Compound  Space group  Case  Functional  Remark  Result  measured
TiBiO₃  No. 160  -  LAK  -  density of states within about 0.2 eV of the Fermi energy 0.686 states/eV per atom  -
FeBa₃N₃  No. 176  -  MACE-MPA-0 (machine-learned potential)  -  bulk elastic modulus 45 GPa  -
Ti₂PbSrO₆  No. 25  -  PBEsol  doubtful  m_h* (harmonic average over directions) 1.436 m_0  -
SnZnMg₁₄  No. 38  -  PET-OMat-S (machine-learned potential)  -  volume 22.3 Å^3/atom  -
GaLiCl₄  -  2D sheet  r2SCAN  -  ionization energy 8.23 eV  -
WC-type NbN  -  -3.6% biaxial strain in the (10-10) plane, other dimensions held  PBE  -  softest optical mode frequency at q = 0 (negative if unstable) 574.8 cm-1  -
PX-phase TiPbO₃  -  -  r2SCAN  -  volume 14.7 Å^3/atom  volume 14.65 Å³/atom (293 K, diffraction)
Sn₂CaSrO₆  No. 51  Pmma order with 67% unlike pairs  LDA  -  formation energy -2.63 eV per atom  -